Computed values

formula	space group	method	atomic volume [A^3/atom]	experimental value
orthorhombic CuSrO$_2$	-	r²SCAN+U	14.3	-
Ti$_2$O$_3$	Cc, no. 9	r²SCAN+U	11.3	Ti2O3 (R-3c): volume = 10.53 Å³/atom (diffraction)
CuBaO$_2$	Pnma, no. 62	DFT-HSE06	16.2	-
SiCO4	C2	r²SCAN+rVV10	13.8	-